DFT results

## Sc2SiO5 [Cmc2_1]
MACE-MPA-0 (machine-learned potential) results
mean atomic volume: 11.8 Å3/atom

## CdZnCuMgSe4 [I-4], at 2 GPa
PET-OMAD-S (machine-learned potential) results
mean atomic volume: 23.1 Å3/atom

## Ga4PSb3 [P-4m2]
PET-OMat-S+D3(BJ) (machine-learned potential) results
mean atomic volume: 26.5 Å3/atom

## Sn3SSe5 [R3]
r2SCAN+D3(BJ) results
mean atomic volume: 25.8 Å3/atom

## Sn3AlLu2O6 [C2/m]
r2SCAN results
mean atomic volume: 15.0 Å3/atom

## AgNi2AlO4 [I-42m]
r2SCAN+rVV10 results
mean atomic volume: 11.5 Å3/atom

## Ga2InN2As [Imm2], -0.75% biaxial strain in the (001) plane
HSE06 results
mean atomic volume: 15.8 Å3/atom

## CdZn2BeSeTe3 [Pm], at 2 GPa
MACE-MPA-0 (machine-learned potential) results
mean atomic volume: 27.0 Å3/atom

## Al3CuNi2 [Cmmm]
HSE06 results
mean atomic volume: 12.2 Å3/atom

## Cr3Si-type Mo3Si
HSE06 results
mean atomic volume: 14.4 Å3/atom
observed: volume = 14.58 Å³/atom (diffraction)

## Zn3Pt2Nb [P4/mmm]
r2SCAN+rVV10 results
mean atomic volume: 14.6 Å3/atom

## Y2O3 [P6_3/mmc]
BLYP results
mean atomic volume: 16.1 Å3/atom
observed: Y2O3 (Ia-3): volume = 14.81 Å³/atom (diffraction)

## Cu3Te2 [P4mm]
HSEsol+SOC results
mean atomic volume: 19.1 Å3/atom

## SnCd4Se5 [I-4], +2% biaxial strain in the (001) plane
r2SCAN+rVV10+SOC results
mean atomic volume: 30.2 Å3/atom

## Cu2CdPbS2Te2 [Fmm2], at 2 GPa
HSE06 results
mean atomic volume: 25.5 Å3/atom

## Rh2NbW3 [Fmm2]
r2SCAN results
mean atomic volume: 16.0 Å3/atom

## RuScBa2O6 [Fm-3m]
mBEEF results
remark: not the ground state
mean atomic volume: 13.7 Å3/atom

## Hg2ZnAu6Pt3 [Cmm2]
r2SCAN results
mean atomic volume: 17.2 Å3/atom

## Al2S2Te [I4_1md]
WC results
mean atomic volume: 24.9 Å3/atom

## RhPdAg4 [Pmmm]
r2SCAN results
mean atomic volume: 16.2 Å3/atom

## BiIn2Sb3Te2 [P1]
PET-OMat-S (machine-learned potential) results
mean atomic volume: 32.4 Å3/atom

## RbCsHBr [R3m]
r2SCAN+D3(BJ)-ATM results
mean atomic volume: 36.6 Å3/atom

## TiZrO4 [C2], -3% biaxial strain in the (001) plane
MS-PBEl results
mean atomic volume: 12.9 Å3/atom

## GaCoCuSc [F-43m]
LAK results
remark: doubtful: a missing or small moment may come from starting with too little spin, or none
mean atomic volume: 14.4 Å3/atom